DFT results

Calculations on Hg<sub>3</sub>S<sub>2</sub>Se (C2/c, no. 15) with r²SCAN yield a formation energy per atom of -0.23 eV atom⁻¹. Calculations on Zr<sub>2</sub>SnS<sub>6</sub> (C2/m, no. 12) with r2SCAN+rVV10 yield a cell length a of 13.39 Å, a lattice parameter b of 3.662 Å, a cell parameter along the c axis of 8.764 Å, a density ρ of 3.939 g/cm^3, an average nearest-neighbor distance of 2.538 Å and a conventional unit-cell parameter β of 104.6 °. With vdW-DF3-opt2, we obtain for Li<sub>2</sub>SnI<sub>6</sub> (R-3, no. 148) a mean atomic volume of 33.8 Å^3/atom. With PBEsol, we obtain for γ′-Co<sub>4</sub>N (+2.4% equibiaxial strain in (001)) a density of states within about 0.2 eV of the Fermi energy of 1.329 states/eV per atom, a spin polarisation of the electronic states near the Fermi level of -79.28 %, a maximum local spin moment of 1.946 μB, a total energy per atom referenced to zero strain of 16.69 meV per atom and an average of the two in-plane principal stresses (tension taken as positive) of 10.79 GPa. As measured, Co4N (Pm-3m) has an ordered moment of 1.48 μB (film, for Co, 300 K, XMCD). Calculations on PtGe<sub>2</sub> (Fm-3m, no. 225) with r²SCAN yield a lowest optical phonon frequency at Γ (imaginary shown as negative) of 162.6 cm^-1. With PBEsol, we obtain for Nb4VC2N3 (P-6m2) a mean atomic volume of 10.5 Å^3/atom. With r2SCAN+rVV10, we obtain for ReSeS (P2/m) a density of states within about 0.4 eV of the Fermi energy of 0.325 states/eV per atom. Calculations on Ga<sub>5</sub>AlP<sub>4</sub>As<sub>2</sub> (P3m1, no. 156) (uniaxially strained by -2% along [11-20]) with WC yield a mean atomic volume of 21.3 Å^3/atom.